Simulation summary

Task: estimate the GGA-PBEsol result for monoclinic ordered Zr0.5Ti0.5Pt5 (space group C2/m).
Answer: volume per atom 15.3 A^3/atom

As measured, MnSn2 (I4/mcm) has a volume of 19.94 Å³/atom (157 K, diffraction).
Q: What does GGA-PBEsol give for MnSn2 (space group I4/mcm) (spins parallel)?
A: The volume per atom is 18.7 A^3/atom.

Task: estimate the GGA-PBEsol result for monoclinic niobium tungsten nickel germanide (NbW3Ni4Ge4) (space group Pm) (+0.75% biaxial strain in the (001) plane).
Answer: volume per atom 13.5 A^3/atom

Task: estimate the PET-OMat-S (machine-learned potential) result for monoclinic Ir-Pt-Cu compound Ir2Pt2Cu3 (space group C2/m).
Answer: volume per atom 13.9 A^3/atom

When Cr2B (I4/mcm) is measured, the volume is 9.67 Å³/atom (diffraction).
Q: What does r²SCAN-L give for tetragonal chromium boride (Cr2B) (space group I4/mcm)?
A: The volume per atom is 9.2 A^3/atom.

Task: estimate the PET-OMat-S+D3(BJ) (machine-learned potential) result for trigonal Ga4NP3 (space group P3m1) (at 3 GPa).
Answer: volume per atom 17.4 A^3/atom

Q: What does PET-OMat-S (machine-learned potential) give for trigonal lead tin zinc selenide (PbSnZnSe3) (space group P3m1)?
A: The volume per atom is 33.1 A^3/atom.

Q: What does GGA-PBEsol give for HfCrRuAl (space group F-43m) (+0.8% biaxial strain in the (111) plane)?
A: The volume per atom is 15.2 A^3/atom.

Task: estimate the PET-OMAD-S (machine-learned potential) result for monoclinic Cu2SiSe3 (space group Cm).
Answer: volume per atom 20.3 A^3/atom

Task: estimate the MACE-MPA-0 (machine-learned potential) result for orthorhombic Ta-Cu compound TaCu3 (space group Pmmn).
Answer: volume per atom 13.4 A^3/atom

Task: estimate the DFT-LDA result for A15 Mo3Al (+2% uniaxial strain along [111]).
Answer: volume per atom 14.9 A^3/atom

Experimentally, NiF2 (P42/mnm) has a volume of 11.12 Å³/atom (diffraction).
Task: estimate the GGA-PBEsol result for PdF2-type NiF2 (space group Pa-3).
Answer: volume per atom 9.9 A^3/atom

Task: estimate the r2SCAN meta-GGA result for monoclinic InScGe2O7 (space group C2).
Answer: volume per atom 12.8 A^3/atom

Q: What does r²SCAN+D3(BJ) give for C2As2F12N2Te4 (space group P21/c) (at 4 GPa)?
A: The volume per atom is 15.8 A^3/atom.

Q: What does r2SCAN meta-GGA give for hexagonal lutetium oxide (Lu3O) (space group P6_3/mcm) (+1.6% biaxial strain in the (10-10) plane)?
A: The volume per atom is 21.9 A^3/atom.

Measurements on unstrained TiO2 (Pnma) find a volume of 11.43 Å³/atom (diffraction).
Task: estimate the HSE06 hybrid DFT result for ramsdellite TiO2 (space group Pnma) (+2.4% uniaxial strain along [001]).
Answer: volume per atom 11.5 A^3/atom

Q: What does GGA-PBEsol give for hexagonal ordered Cd2PdGa0.5Al0.5 (space group P-6m2) (-2.4% biaxial strain in the (0001) plane)?
A: The volume per atom is 17.5 A^3/atom.

Q: What does N12 give for monoclinic ordered Cu2CdGeSe0.5S0.5Te3 (space group Cm)?
A: The volume per atom is 26.3 A^3/atom.

Q: What does r2SCAN meta-GGA give for δ-Ni2Al3 (space group P-3m1)?
A: The volume per atom is 13.5 A^3/atom.

Task: estimate the HSE06 hybrid DFT result for rhombohedral MgGeN2 (space group R-3m) (+0.5% uniaxial strain along [1-100]).
Answer: volume per atom 9.4 A^3/atom

Task: estimate the r²SCAN+D3(BJ) result for trigonal Ca-Y-Ag-Sn compound CaYAg2Sn2 (space group P-3m1).
Answer: volume per atom 23.9 A^3/atom

Q: What does PET-OMAD-S (machine-learned potential) give for orthorhombic ordered Ga0.6Al0.4P0.8Sb0.2 (space group Imm2) (+4.5% biaxial strain in the (001) plane)?
A: The volume per atom is 22.6 A^3/atom.

Measurements on HfCo2Sn (Fm-3m) find a volume of 15.03 Å³/atom (diffraction).
Q: What does PET-OMat-S (machine-learned potential) give for HfCo2Sn (space group P4/mmm)?
A: The volume per atom is 15.7 A^3/atom.

Q: What does HSE06 hybrid DFT give for rhombohedral Sc-Ru-Pd-Zn compound Sc4RuPd2Zn (space group R-3m)?
A: The volume per atom is 17.7 A^3/atom.